Simulation summary

| Formula | Space group | System | Theory | Remark | Result | measured |
|---|---|---|---|---|---|---|
| Pd2Ni2GeSi3 | Pm | +1.5% biaxial strain in the (010) plane, other dimensions held | TPSS | - | density of states within about 0.2 eV of the Fermi energy 0.285 states/eV per atom | - |
| O5 Ti1 W1 | Amm2 | under uniaxial strain of +0.8% in the [010] direction | BLYP | - | density of states within about 0.2 eV of the Fermi energy 0.088 states/eV per atom; strain energy E$_{s}$ 0.768 meV per atom; applied uniaxial stress (σ > 0 for tension) 2.304 GPa | - |
| Cl2 Nb1 P2 Sb1 | P3m1 | - | r²SCAN | - | density of states within about 0.2 eV of the Fermi energy 0.488 states/eV per atom | - |
| CeO | Fm-3m | -1.5% biaxial strain in the (111) plane | PBE+SOC | doubtful | density of states within about 0.2 eV of the Fermi energy 1.533 states/eV per atom | - |
| Fe2Rh3In | P-3m1 | +1% biaxial strain in the (11-20) plane, other dimensions held | GGA-PBEsol | - | density of states within about 0.2 eV of the Fermi energy 1.046 states/eV per atom; spin polarization around the Fermi energy -79.58 %; highest spin moment of any atom 3.165 μ_B; half-trace of the in-plane stress tensor (compression negative) 4.198 GPa | - |
| 1T-titanium ditelluride | - | - | PBE+D3(BJ) | - | density of states within about 0.2 eV of the Fermi energy 0.474 states/eV per atom; ⟨v$_{F}$⟩ 4.586 10⁵ m/s; unscreened plasma energy averaged over polarisation directions 3.478 eV; ab-plane unscreened plasma frequency 3.941 eV; ρ × λ (directional average) 20.48 10⁻¹⁶ Ω m²; resistivity–mean free path product in the basal plane 15.94 10⁻¹⁶ Ω m² | - |
| PtSb4 | Ccce | on the lattice of PtPb4 | GGA-PBEsol | - | density of states within about 0.2 eV of the Fermi energy 0.597 states/eV per atom | - |
| calcium disilicide (CaSi$_{2}$) | Fm$\bar{3}$m | - | rVV10 | - | density of states within about 0.2 eV of the Fermi energy 0.410 states/eV per atom; ⟨v$_{F}$⟩ 5.433 10⁵ m/s; energy difference ΔE with respect to the R$\bar{3}$m phase 821.2 meV per atom | - |
| Cr1 Nb1 S4 | P$\bar{6}$m2 | pressurized to 6 GPa | rVV10 | doubtful | density of states within about 0.2 eV of the Fermi energy 0.466 states/eV per atom | - |
| Bi2 Cd3 | Pn$\bar{3}$m | - | GGA-PBE | doubtful | density of states within about 0.2 eV of the Fermi energy 0.393 states/eV per atom | - |
| I1 Mn2 P1 | P3m1 | - | revTPSS | - | density of states within about 0.2 eV of the Fermi energy 0.385 states/eV per atom; ⟨v$_{F}$⟩ 2.027 10⁵ m/s; highest spin moment of any atom 3.680 μ_B | - |
| Ag | Fm-3m | at 4.5 GPa | SCC-DFTB (tight binding) | - | density of states within about 0.2 eV of the Fermi energy 0.326 states/eV per atom; ⟨v$_{F}$⟩ 11.90 10⁵ m/s | - |
| Ni1 Pd1 Si2 | Pmn2$_{1}$ | (100) in-plane biaxial strain of +1%, no out-of-plane cell relaxation | SCAN | - | density of states within about 0.2 eV of the Fermi energy 0.262 states/eV per atom | - |
| Hf1 Se4 Ti1 | R$\bar{3}$m | pressurized to 6 GPa | GGA-PBEsol | - | density of states within about 0.2 eV of the Fermi energy 0.530 states/eV per atom | - |
| TiPdSi2 | Pmc21 | +3% biaxial strain in the (001) plane | GGA-PBE | doubtful: the average over energy may be far from the value at the Fermi level itself, and can even change the other way | density of states within about 0.2 eV of the Fermi energy 0.416 states/eV per atom | - |
| Fe1 Mn1 Ni6 | P4/mmm | (001) biaxial strain, ε = -0.5% | GGA-PBE | - | density of states within about 0.2 eV of the Fermi energy 0.720 states/eV per atom; spin polarization around the Fermi energy -35.08 %; highest spin moment of any atom 3.167 μ_B; strain energy E$_{s}$ 0.471 meV per atom; half-trace of the in-plane stress tensor (compression negative) -1.311 GPa | - |
| Al1 C2 Ge1 Ta4 | P$\bar{6}$m2 | - | SCAN | - | density of states within about 0.2 eV of the Fermi energy 0.332 states/eV per atom | - |
| Co3 Ge4 Mo1 | R3 | - | r²SCAN | - | density of states within about 0.2 eV of the Fermi energy 0.547 states/eV per atom; spin polarization around the Fermi energy -36.64 %; highest spin moment of any atom 0.997 μ_B | - |
| rhombohedral bismuth ferrite | - | [0001] axis strained by +1.6%, remaining dimensions unchanged | GGA-PBE | not the ground state | density of states within about 0.2 eV of the Fermi energy 0.597 states/eV per atom; spin polarization around the Fermi energy -54.05 %; highest spin moment of any atom 3.193 μ_B | BiFeO3 (R3c): ordered moment = 3.9 μB (for Fe, give or take 0.2, including the spin that spreads onto neighbouring oxygen, at 5 K, by inelastic neutron scattering, on a single crystal) |
| Be2 Ge2 Pb1 | P4/nmm | - | PW91 | doubtful: the k-mesh, or the interpolation on it, may be too coarse | density of states within about 0.2 eV of the Fermi energy 0.194 states/eV per atom | - |
| Zr5Al2C3 | R-3m | +1% biaxial strain in the (0001) plane | LDA | - | density of states within about 0.2 eV of the Fermi energy 0.283 states/eV per atom | - |
| SrNiOTe | Cmcm | - | GGA-PBEsol | doubtful: the average over energy may be far from the value at the Fermi level itself, and can even change the other way | density of states within about 0.2 eV of the Fermi energy 0.375 states/eV per atom | - |
| P1 Pb1 Sr1 | P$\bar{6}$m2 | pressurized to 4 GPa | PBEsol+D3(BJ) | - | density of states within about 0.2 eV of the Fermi energy 0.376 states/eV per atom; ⟨v$_{F}$⟩ 6.283 10⁵ m/s | - |
| C2 Cr6 Ge1 Zn1 | P4/mmm | - | LDA | - | density of states within about 0.2 eV of the Fermi energy 0.998 states/eV per atom; Hill-averaged shear modulus G$_{H}$ 105.6 GPa; Hill Young's modulus E$_{H}$ 279.4 GPa; elastic tensor component C$_{11}$ 528.0 GPa; elastic tensor component C$_{12}$ 127.1 GPa; elastic tensor component C$_{13}$ 131.5 GPa | - |
| Mo2 S1 Te7 W2 | - | sheet | LDA | - | density of states within about 0.2 eV of the Fermi energy 0.308 states/eV per atom | - |
| Ta2HfN3 | P-6 | on the lattice of Ta2NbN3 | PW91 | - | density of states within about 0.2 eV of the Fermi energy 0.232 states/eV per atom | - |
| Ge4 Nb1 Ti1 | F222 | (001) biaxial strain, ε = -4.5% | GGA-PBE | - | density of states within about 0.2 eV of the Fermi energy 0.342 states/eV per atom; strain energy E$_{s}$ 60.61 meV per atom; half-trace of the in-plane stress tensor (compression negative) -13.65 GPa | - |
| AuAg2In | P3m1 | - | r²SCAN | - | density of states within about 0.2 eV of the Fermi energy 0.209 states/eV per atom; ⟨v$_{F}$⟩ 11.93 10⁵ m/s | - |
| Co3 Fe1 | Pm$\bar{3}$m | - | WC | - | density of states within about 0.2 eV of the Fermi energy 1.009 states/eV per atom; ⟨v$_{F}$⟩ 3.208 10⁵ m/s; spin polarization around the Fermi energy -65.97 %; highest spin moment of any atom 2.568 μ_B | - |
| HfCrTaN3 | P3m1 | - | LDA | - | density of states within about 0.2 eV of the Fermi energy 0.387 states/eV per atom; spin polarization around the Fermi energy -10.78 %; highest spin moment of any atom 1.786 μ_B | - |
| In2 N1 P1 | R3m | - | r²SCAN | - | density of states within about 0.2 eV of the Fermi energy 0.093 states/eV per atom | - |
| titanium diboride (TiB$_{2}$) | P6/mmm | keeping the HfB$_{2}$ lattice | GGA-PBEsol | - | density of states within about 0.2 eV of the Fermi energy 0.152 states/eV per atom; ⟨v$_{F}$⟩ 4.308 10⁵ m/s; unscreened plasma energy averaged over polarisation directions 3.379 eV; ab-plane unscreened plasma frequency 3.424 eV; free-carrier plasma energy in the c direction 3.288 eV; ρ × λ (directional average) 24.71 10⁻¹⁶ Ω m² | - |